DFT results

Formula & Symmetry & Case & Functional & Remark & Result & measured \\
\hline
Sr2MgIn3Al4 & P-4m2 & - & rVV10 & - & density of states within about 0.4 eV of the Fermi level 0.291 states/eV per atom & - \\
Rh4Pt5Zn & P4/mmm & (101) surface, 10.8 Å film & HISS & - & calculated band gap 0.0 eV & - \\
GaNiTlF$_{6}$ (11-20) & P312, no. 149 & d$_{slab}$ = 7.8 Å & HSE06 & - & calculated band gap 5.4 eV & - \\
AsTe$_{2}$ & - & (0001)-cut slab, thickness ≈ 11 Å, S substituted for the outermost Te & HSE06 & doubtful & work function 5.6 eV & - \\
Pd$_{2}$Sc$_{5}$As & Fmmm, no. 69 & neutral Pd vacancy, periodic cell with 32 atoms & HSE06 & - & density of states within about 0.4 eV of the Fermi level 0.591 states/eV per atom & - \\
Y$_{4}$C$_{2}$Te (11-20) & R-3m, no. 166 & d$_{slab}$ = 3.7 Å & r2SCAN & - & density of states within about 0.2 eV of the Fermi level 0.479 states/eV per atom & - \\
Al$_{2}$PtBa$_{2}$ & R-3m, no. 166 & - & LDA & - & density of states within about 0.2 eV of the Fermi level 0.950 states/eV per atom & - \\
ordered Hf$_{0.5}$Ti$_{0.5}$As$_{0.5}$P$_{0.5}$ & P6$_{3}$mc, no. 186 & Se replacing P, substitution level 1/8 & r2SCAN+rVV10 & - & density of states within about 0.4 eV of the Fermi level 0.350 states/eV per atom & - \\
Ca2LaYIr2Zn2 & C2 & - & SevenNet-l3i5 (machine-learned potential) & - & shear modulus (Hill average) 20.33 GPa; Young's modulus (Hill average) 54.99 GPa; highest zone-centre vibration of the computed cell 194.6 cm⁻¹; energy of mixing from CaLaIrZn and CaYIrZn in the Amm2 structure 0.284 meV/atom; Poisson's ratio (Hill average) 0.352; longitudinal speed of sound in a polycrystal 3.554 km/s & - \\
calcium molybdenum oxide & I4$_{1}$/amd, no. 141 & - & r2SCAN & - & formation energy -2.7 eV/atom & CaMoO4 (I41/a): formation enthalpy = -1545 kJ/mol (298.15 K, solution calorimetry and solubility) \\
Al$_{2}$CaSe$_{4}$ & - & (100)-cut slab, film thickness ~7 Å, plane indexed on the ordered lattice, S replacing the outermost Se atoms & HSE06 & - & ionization potential 7.0 eV & - \\
AuSbTe2 & Cmmm & I substituting for Te, 1 in 16 & SG4 & - & density of states within about 0.4 eV of the Fermi level 0.475 states/eV per atom & - \\
Ta5Mo & Cmmm & - & PBEsol & - & density of states within about 0.4 eV of the Fermi level 1.142 states/eV per atom & - \\
NiTaHf$_{2}$ (110) & P4/mmm, no. 123 & d$_{slab}$ = 8.8 Å & r2SCAN+rVV10 & - & density of states within about 0.2 eV of the Fermi level 1.111 states/eV per atom & - \\
ordered AlP$_{0.4}$As$_{0.6}$ & C2, no. 5 & Se replacing As (site 1 of 2), x_Se = 5.56% & rev-vdW-DF2 & - & calculated widest gap near the Fermi level 1.561 eV; calculated gap between filled and empty levels 0.000 eV & - \\
Sn$_{2}$Rh & I4/mcm, no. 140 & - & rev-vdW-DF2 & doubtful: it includes the strain energy of another functional's geometry & formation energy -0.4 eV/atom & - \\
Hf2VN3 & P-3m1 & (10-10) surface, 8.1 Å film & PBEsol & doubtful & surface energy 2.7 J/m2 & - \\
LaCaSi$_{2}$ & - & (001)-cut slab, film thickness ~13 Å, plane indexed on the ordered lattice, Ge replacing the outermost Si atoms & r2SCAN & - & density of states within about 0.2 eV of the Fermi level 0.428 states/eV per atom & - \\
CsAsH$_{2}$ (010) & Cm, no. 8 & d$_{slab}$ = 11.9 Å & WC & - & electron affinity 1.4 eV & - \\
ULi$_{2}$N$_{2}$ & P-3m1, no. 164 & neutral Li vacancy, 30-atom simulation cell, with respect to the elemental phases & HSE06 & doubtful: it includes the strain energy of another functional's geometry & formation energy 0.2 eV & - \\
Al$_{8}$CoHf$_{2}$ & P4/mmm, no. 123 & - & PBEsol & - & lattice constant a 4.068 Å; lattice constant c 10.65 Å & - \\
La$_{2}$SeF$_{2}$Cl$_{2}$ & R-3m, no. 166 & neutral La vacancy, periodic cell with 28 atoms & r2SCAN+D3(BJ)-ATM & doubtful: the cell, or its vacuum, may be too small for this result & net spin moment of the cell 1 μB; largest spin moment on one atom 0.676 μB & - \\
AgNi$_{3}$Al$_{4}$ & P-4m2, no. 115 & - & r2SCAN & - & density of states within about 0.4 eV of the Fermi level 0.332 states/eV per atom & - \\
MgY₂MnB & #123 & - & MACE-MPA-0 (machine-learned potential) & - & volume 21 Å³/atom & - \\